Task: estimate the PBEsol result for a substitutional antimony impurity at the mercury site in Mg2HgS3 [#43] (1 in every 4 substituted).
Answer: net spin moment of the cell 1 μB and largest spin moment on one atom 0.280 μB

Task: estimate the r²SCAN+D3(BJ) result for a neutral selenium vacancy (site 1 of 3) in ordered GaSe0.375S0.625 [#1] (32-atom supercell, referenced to the pure elements).
Answer: formation energy 3.0 eV

Task: estimate the MACE-MPA-0 (machine-learned potential) result for the (010) surface of SrCaHgAs2 [Cmc21] (17.0 Å film).
Answer: surface energy 0.6 J/m²

Q: What does rev-vdW-DF2 give for the (10-11) surface of ThCd2 [P6/mmm] (15.9 Å film)?
A: The work function is 3.9 eV.

Task: estimate the r²SCAN result for Ru substituting for Ir in CrIr3 [Pm-3m] (1 in 24) (remark: doubtful: it includes the strain energy of another functional's geometry).
Answer: substitution energy 0.4 eV

Task: estimate the r²SCAN+SOC result for Ag3Zn4Al4 [#2].
Answer: density of states within about 0.4 eV of the Fermi level 0.287 states/eV per atom

Task: estimate the r²SCAN result for neutral antisite aluminum on the zinc sublattice (next to 3 Al and 6 Mg) in MgZnAl [#157] (cell size N_atoms = 27).
Answer: mean outward shift of the defect site's first shell of neighbours 0.048 Å and largest shift of a host atom 0.059 Å

Q: What does PET-OMat-S+D3(BJ) (machine-learned potential) give for Hg4Zn4SeSTe6 [#1]?
A: The volume is 30 Å³ per atom.

Task: estimate the MACE-MPA-0 (machine-learned potential) result for cadmium stannate (Cd2SnO4) [#12].
Answer: volume 14 Å³ per atom
In experiments on Cd2SnO4 (Pbam), the volume is 12.51 Å³/atom (diffraction).

Q: What does r²SCAN give for Ta2CrFe2Ru [#12] (remark: doubtful)?
A: The volume is 14 Å³ per atom.

Q: What does HSE12s give for a (010)-oriented Pt5PdGe2Si surface [#38] (22.8-Å-thick slab)?
A: The calculated band gap is 0.0 eV.

Task: estimate the BEEF-vdW result for a substitutional bismuth impurity at the nickel site in PdNiGe [#129] (1 in every 8 substituted).
Answer: density of states within about 0.4 eV of the Fermi level 0.464 states/eV per atom

Q: What does PET-OMat-S (machine-learned potential) give for CaYAuAg [#216]?
A: The lowest optical phonon at the zone centre (negative if imaginary) is 50.56 cm⁻¹.

Task: estimate the HISS result for a substitutional lithium impurity at the gallium site in CaZn3Ga [#107] (1 in every 5 substituted).
Answer: density of states within about 0.4 eV of the Fermi level 0.350 states/eV per atom

Task: estimate the r²SCAN-L result for Hf4TiW [Amm2].
Answer: formation energy 0.1 eV per atom

Q: What does PBEsol+DMFT give for MnFeSi2 [#225]?
A: The largest lasting moment of a d shell in the paramagnet is 0.255 μB and the largest instantaneous moment of a d shell is 1.751 μB.

Task: estimate the HSE03 result for the neutral boron interstitial in Ta4AlSi [#124] (cell size N_atoms = 24).
Answer: density of states within about 0.4 eV of the Fermi level 0.456 states/eV per atom

Q: What does PBEsol give for a neutral germanium vacancy in La2AuGe [#123] (cell size N_atoms = 32)?
A: The density of states within about 0.4 eV of the Fermi level is 0.874 states/eV per atom.

Q: What does MS-B86bl give for a neutral palladium vacancy (site 2 of 5) in WPd12In3 [#123] (32-atom supercell, referenced to the pure elements) (remark: doubtful: it includes the strain energy of another functional's geometry)?
A: The formation energy is 1.4 eV.

Task: estimate the PBEsol result for the (100) facet of potassium hydrosulfide (KHS) [#63] (7.0-Å-thick slab).
Answer: electron affinity 1.4 eV

Task: estimate the PBEsol result for GaSn7Si6Ge10 [#1] (intermediate defect pair) (remark: doubtful).
Answer: density of states within about 0.4 eV of the Fermi level 0.126 states/eV per atom and interaction energy of the pair (negative for attraction) 0.133 eV

Task: estimate the PBEsol result for the (100) surface of TiRhPtZn [I-4m2] (4.0 Å film).
Answer: work function 4.8 eV

Task: estimate the HSE06+D3(BJ) result for a two-dimensional crystal of 1T-niobium ditelluride (4 ML).
Answer: calculated band gap 0.0 eV
Experiment gives bulk NbTe2 (C2/m) a band gap of 0 eV (a metal, no gap).

Task: estimate the r²SCAN result for a (100)-oriented Cu2GeSSe2 surface [#36] (5.8-Å-thick slab).
Answer: calculated band gap 0.9 eV